Computed values

Formula; Space group; System; Method; Remark; Result; experimental value
BGa3P3Sb; Amm2; in the Al3BP3Sb lattice; RS-DDH; -; calculated smallest valence-to-conduction band gap at the same k-point 1.371 eV; -
K (potassium metal); Im-3m; +1% equibiaxial strain in (001); r2SCAN+rVV10; -; atomic volume 75.0 Å^3/atom; unstrained K (Im-3m): volume = 75.62 Å³/atom (diffraction)
Al5IrNi2Ru2; P4mm; -; HSE; doubtful: it includes the strain energy of another functional's geometry; ΔH_f -0.89 eV/atom; -
AsCaCs; P4/nmm; -; HSE; -; atomic volume 37.4 Å^3/atom; -
Be2CaN2; I4/mcm; -; LDA; -; atomic volume 10.0 Å^3/atom; volume = 10.64 Å³/atom (diffraction)
SbRhF6; R-3; -; SevenNet-0 (machine-learned potential); -; min. optical phonon freq. at Γ (imag. as negative) 108.9 cm⁻¹; -
GaN (gallium(III) nitride); P63/mmc; -; GGA-PBEsol; -; ΔE relative to the WZ phase 567.8 meV/atom; -
F6NiW; R-3; -; PBEsol0; -; "calculated smallest valence-to-conduction band gap at the same k-point 2.793 eV; highest spin moment of any atom 1.777 μ_B"; -